| crystal | symmetry | system | experiment | method | remark | maximum zone-center phonon frequency (no LO-TO splitting) [cm⁻¹] |
|---|---|---|---|---|---|---|
| ScGaAl<sub>2</sub>O<sub>6</sub> | R3, no. 146 | +4.5% biaxial strain in the (0001) plane, other dimensions held | - | CHGNet 0.3.0 (machine-learned potential) | without LO-TO splitting | 608 |
| chalcopyrite AgGaS2 | I-42d | +2% biaxial strain in the (001) plane | unstrained AgGaS2 (I-42d): highest zone-centre phonon 368 cm⁻¹ (a transverse E mode) | PET-OMat-S (machine-learned potential) | without LO-TO splitting | 332 |
| CuPt-type InGaP<sub>2</sub> | - | - | InGaP2 (alloy, F-43m): highest zone-centre phonon 372 cm⁻¹ (infrared transmission) | DFT (LDA) | without LO-TO splitting | 362 |
| InGa<sub>2</sub>Al<sub>2</sub>N<sub>5</sub> | R3m, no. 160 | - | - | MACE-MPA-0+D3(BJ) (machine-learned potential) | without LO-TO splitting | 826 |
| Zn3As2S2Cl8 | C2/m | - | - | PET-MAD-S 1.6 (machine-learned potential) | without LO-TO splitting | 399 |
| rocksalt aluminium nitride | - | -4.5% biaxial strain in the (110) plane | AlN (F-43m): highest zone-centre phonon 646 cm⁻¹ (film, infrared spectroscopic ellipsometry) | MEAM (force field) | without LO-TO splitting | 709 |
| half-Heusler yttrium platinum bismuth | - | +0.8% uniaxial strain along [001] | - | PW91 | without LO-TO splitting | 154 |
| W<sub>2</sub>Se<sub>3</sub>S | - | free-standing 2D crystal, +2% biaxial strain in its plane | - | GFN1-xTB (tight binding) | without LO-TO splitting | 392 |
| tetrataenite (NiFe) | - | - | - | EAM (force field) | without LO-TO splitting | 511 |
| AlPO<sub>4</sub> (aluminium orthophosphate) | I-4, no. 82 | -2.25% biaxial strain in the (001) plane, other dimensions held | - | DFT (LDA) | without LO-TO splitting | 1087 |
| Sn<sub>4</sub>SSe<sub>3</sub> | P4/mmm, no. 123 | on the lattice of Pb4SSe3 | - | PET-OMAD-S (machine-learned potential) | without LO-TO splitting | 148 |
| V<sub>2</sub>O<sub>5</sub> (divanadium pentoxide) | Cmmm, no. 65 | on the lattice of Ta2O5 | unstrained V2O5 (Pmmn): highest zone-centre phonon 992 cm⁻¹ (Raman spectroscopy) | DFT (PBE) | without LO-TO splitting | 534 |
| Co<sub>2</sub>NiSi<sub>6</sub> | I4/mmm, no. 139 | +2% uniaxial strain along [100], other dimensions held | - | DFT (PBE) | without LO-TO splitting | 390 |
| Sn<sub>2</sub>GeSi | P-4m2, no. 115 | - | - | DFT (LDA) | without LO-TO splitting | 349 |
| InPS<sub>4</sub> | I-4, no. 82 | -0.75% biaxial strain in the (100) plane | - | DFT (PBEsol) | without LO-TO splitting | 545 |
| NbAl<sub>2</sub> | I4/mmm, no. 139 | at 3 GPa | - | DFT (PBEsol) | without LO-TO splitting | 340 |